As measured, Bi2GeO5 (Cmc21) has a volume of 14.46 Å³/atom (diffraction).
Task: estimate the MACE-MPA-0 (machine-learned potential) result for Bi2GeO5 in Cmc21.
Answer: volume 15.2 Å³ per atom